Calculated properties

At the PBEsol level, monoclinic CuMnO2 (-0.75% uniaxial strain along [010]) shows a volume of 11.2 Å³/atom. In the lab, unstrained CuMnO2 (C2/m) shows a volume of 11.38 Å³/atom (diffraction).
At the PET-MAD-S 1.6 (machine-learned potential) level, rock-salt indium monophosphide shows a bulk modulus of 78 GPa. In experiments on it, the bulk modulus is 130 GPa (NaCl, high-pressure phase, extrapolated to zero pressure, ADXD).